CaZn2Sb2 in P-3m1, at 1.5 GPa | DFT-PBEsol | atomic volume: 24.1 Å³/atom; vs experiment: CaZn2Sb2 (P-3m1) at ambient pressure: volume = 25.50 Å³/atom (diffraction)